First-principles data

| crystal | symmetry | system | functional | result | experiment |
|---|---|---|---|---|---|
| Re2Fe3C | No. 92 | - | PBE | max. atomic spin moment m_s 1.590 μ_B | - |
| GeSi2O6 | No. 5 | - | HSE03 | calculated bandgap energy 6.20 eV | - |
| vacancy-ordered double perovskite Rb2SnBr6 | No. 225 | - | PBEsol | bulk modulus K 13 GPa | bulk modulus 13.3 GPa (Brillouin scattering / ultrasonics) |
| ilmenite-type ZnSiO3 | No. 148 | - | GW (G0W0 from PBE) | calculated bandgap energy 6.13 eV | - |
| ScTaO4 | No. 36 | (001) plane strained biaxially by +1% | PBEsol | lattice parameter along the a axis 3.755 Å; lattice constant b 15.84 Å; c 5.166 Å; density 6.266 g/cm^3; average distance from each atom to its closest neighbor 1.961 Å; distance from scandium to the closest atom in its first coordination shell 2.067 Å | - |
| Nb3Sb | Pm-3n | -1% uniaxial strain along [110] | PET-MAD-S 1.6 (machine-learned potential) | V/N 18.4 Å3/atom | unstrained Nb3Sb (Pm-3n): volume 18.24 Å³/atom (diffraction) |
| HfTi3N4 | No. 221 | - | PBEsol | near-Fermi-level density of states (DOS, window half-width ≈ 0.2 eV) 0.409 states/eV per atom | - |
| NaSb | No. 123 | - | MACE-MPA-0 (machine-learned potential) | V/N 26.5 Å3/atom | NaSb (P21/c): volume 29.80 Å³/atom (diffraction) |